GGA-PBEsol run on InBP2 (P3m1, no. 156) finished: formation energy = 0.15 eV/atom
GGA-PBE run on beta-Ni3Sb finished: formation energy = -0.11 eV/atom; vs lab value: Ni3Sb (δ, Pmmn): formation enthalpy = -75.3 kJ/mol
GGA-PBEsol run on ferroelectric orthorhombic HfO2 finished: formation energy = -3.61 eV/atom; vs lab value: HfO2 (phase not stated): formation enthalpy = -271.1 kcal/mol (298 K)
LDA run on Ti2ZrS6 (P-3m1, no. 164) finished: volume = 18.6 Å³/atom
LDA run on WMoSe2Te2 (P21/m) finished: density of states within about 0.4 eV of the Fermi level = 0.334 states/eV per atom
SCAN run on PbSrHfSnO6 (Pmmm, no. 47), under 12 GPa finished: mean electron effective mass = 0.52 m_e
r²SCAN run on thortveitite-type Mn2V2O7, under biaxial strain of +3% in the (100) plane finished: calculated band gap = 0.43 eV; vs lab value: unstrained Mn2V2O7 (beta, monoclinic thortveitite-like, C2/m): band gap = 1.75 eV (powder, UV-vis diffuse reflectance)
GGA-PBE run on Pb2TiRuO6 (Pmm2, no. 25), +1.6% (001) biaxial strain, out-of-plane dimension fixed finished: net magnetic moment = 0.10 μB/atom